First-principles data

vdW-DF-cx run on 3C-SiC (F-43m) finished: speed of sound (longitudinal, polycrystalline) = 12.21 km/s, isotropic aggregate V_S = 7.743 km/s, θ_D from elastic constants = 1155 K; vs experiment: longitudinal speed of sound 11.2 km/s (cubic), Debye temperature 1200 K (3C, 300 K); SiC (P63mc): transverse speed of sound 7.62 km/s (ceramic, pressureless sintered Regular Hexoloy, residual porosity, density 3.152 g/cm3, ultrasonic)
PET-OMat-S+D3(BJ) (machine-learned potential) run on MgCdZnS₃ (P3m1), -1.2% (0001) biaxial strain finished: average volume per atom = 22 A^3/atom
GGA-PBEsol run on SnSeTe, sheet finished: wavenumber of the lowest-lying optical phonon at the Brillouin zone centre (negative if imaginary) = -57.19 cm⁻¹
MACE-MPA-0 (machine-learned potential) run on Pd₃Ag₃Sn₂ (Pmm2) finished: incompressibility = 91 GPa
MACE-MPA-0 (machine-learned potential) run on Ru₄PbSi₃ (R3) finished: second-order elastic constant C44 = 78.64 GPa, Poisson's ratio (Hill) = 0.293, speed of sound (longitudinal, polycrystalline) = 5.085 km/s, isotropic aggregate V_S = 2.752 km/s, θ_D from elastic constants = 370.8 K
SCAN run on Al₂NP (P3m1) finished: average volume per atom = 15 A^3/atom
GGA-PBE run on CsBiZr₂O₆ (P4/mmm) finished: calculated minimum direct band gap = 2.655 eV
r2SCAN+rVV10 run on MoReTe4 (P-6m2) finished: magnetization M = 0.2 μ_B/atom
revPBE run on W finished: average volume per atom = 16 A^3/atom; vs experiment: volume 15.85 Å³/atom (298 K, diffraction)
GGA-PBEsol run on ordered Hf₀.₅Zr₀.₂₅Ti₀.₂₅O₂ (Cm), +3% [001] uniaxial strain, lateral dimensions fixed finished: mean nearest-neighbor separation = 2.020 angstrom, shortest Ti–X distance (X in the first shell) = 1.948 angstrom, d_max from Ti to its first coordination shell = 2.076 angstrom
rVV10 run on Li2AgIn (Fm-3m) finished: average volume per atom = 18 A^3/atom; vs experiment: Li2AgIn (F-43m): volume 17.74 Å³/atom (diffraction)
GGA-PBE run on FePtNi₃ (I4mm), -2% (001) biaxial strain finished: magnetization M = 1.0 μ_B/atom
PBE+D4 run on As2Te3 (C2/m) finished: average volume per atom = 28 A^3/atom; vs experiment: volume 28.47 Å³/atom (diffraction)
MEAM (force field) run on MnFe₂Co₈Ni (Cmm2), -3.6% (001) biaxial strain finished: strain energy per atom = 23.64 meV/atom, average of the two in-plane principal stresses (tension taken as positive) = -9.776 GPa
GGA-PBEsol run on M'-type YTaO₄, +1% (100) biaxial strain finished: lattice parameter a = 5.071 angstrom, b-axis length = 5.476 angstrom, lattice constant c = 5.340 angstrom, crystallographic density D_x = 7.531 g/cc, mean nearest-neighbor separation = 1.981 angstrom, shortest Ta–X distance (X in the first shell) = 1.877 angstrom; vs experiment: YTaO4 (M' monoclinic, P2/c): density 7.55 g/cm³ (lightly doped phosphor); YTaO4 (P2/c): a = 5.109, c = 5.296 Å (powder, synchrotron X-ray diffraction, on the paper's own axes)
DFT-LDA run on C15 CaPt2 (Fd-3m) finished: D(E) averaged from about 0.2 eV below to about 0.2 eV above E_F = 0.712 states/eV per atom